DFT results

KCrCl₂ in C2/m by HSE06 => calculated band gap 3.08 eV
RaAl₂O₄ in I-4 by HSE06 => calculated band gap 5.37 eV
KC₄N₃ in R-3c by r²SCAN => volume 16.6 Å³/atom
NaBeAs in P6₃/mmc by r²SCAN => electronic permittivity by r2SCAN 7.07
FeVO3 in C2/m by r2SCAN+rVV10 => volume 10.1 Å³/atom
CrSbTe₃ in Pnma by r2SCAN+rVV10 => formation energy -0.29 eV/atom
Cs₆Cu₄O₉ in Cm by r²SCAN => largest atomic moment 0.50 μB, magnetisation 0.00 T, lead of parallel spins over the best other order -1 meV per magnetic atom
W₆Co₆Be in R-3m by r²SCAN => density 15.16 g/cm³, energy above competing phases 75 meV/atom, cohesive energy 6.11 eV/atom, states at Fermi level 0.78 per eV per atom
La₂Ni₅B₄ in C2/m by PBE => net magnetic moment 0.00 μB/atom
CsHoF₄ in C2/m by r2SCAN+rVV10 => shear modulus 14 GPa, Young's modulus 38 GPa
CrNiRh in Pmma by r²SCAN => net magnetic moment 0.00 μB/atom
Sr₄Fe₃ZrO₁₂ in Im-3 by PBE => largest atomic moment 2.87 μB, magnetisation 0.56 T, size of the spin polarisation at Fermi level 11 %, lead of parallel spins over the best other order 30 meV per magnetic atom
Ag₃Sb₄O₁₃ in R3m by r²SCAN => calculated least direct gap 0.34 eV
BaGdAuTe₃ in Cmcm by PBE => volume 32.9 Å³/atom
MnRh in Pm-3m by r²SCAN (remark: the magnetic order is undecided) => largest atomic moment 3.89 μB, magnetisation 0.00 T, size of the spin polarisation at Fermi level 0.0 %, lead of parallel spins over the best other order -0.6 meV per magnetic atom; vs expt.: MnRh (tetragonal CuAu (L1_0) type, P4/mmm): ordered moment 2.3 μB (for Mn, 77 K, neutron diffraction)
U₃BiN in Pm-3m by r2SCAN+rVV10 => density 13.69 g/cm³, energy above competing phases 199 meV/atom, cohesive energy 5.65 eV/atom, states at Fermi level 1.12 per eV per atom
antifluorite Mg₂Ge by r²SCAN => formation energy -0.35 eV/atom; vs expt.: formation enthalpy -115.2 kJ/mol (cubic, 298 K)
V2O5 in Pnma by r2SCAN+rVV10 => calculated band gap 1.75 eV; vs expt.: V2O5 (Pmmn): optical gap 2.31 eV (powder, diffuse reflectance)
KMn₂PS in I4mm by r²SCAN => volume 21.9 Å³/atom
RbOH·2H₂O in P4₂mc by r2SCAN+rVV10 => net magnetic moment 0.00 μB/atom
PbBiTh₄N₄ in Cmmm by r2SCAN+rVV10 => volume 23.3 Å³/atom
Zr5Os4Cu in P4/nmm by r²SCAN => bulk modulus 198 GPa
Li₅GaS₄ in P2₁/m by PBE => formation energy -1.21 eV/atom
CaAlO(BO₃) in Pnma by r²SCAN => formation energy -3.13 eV/atom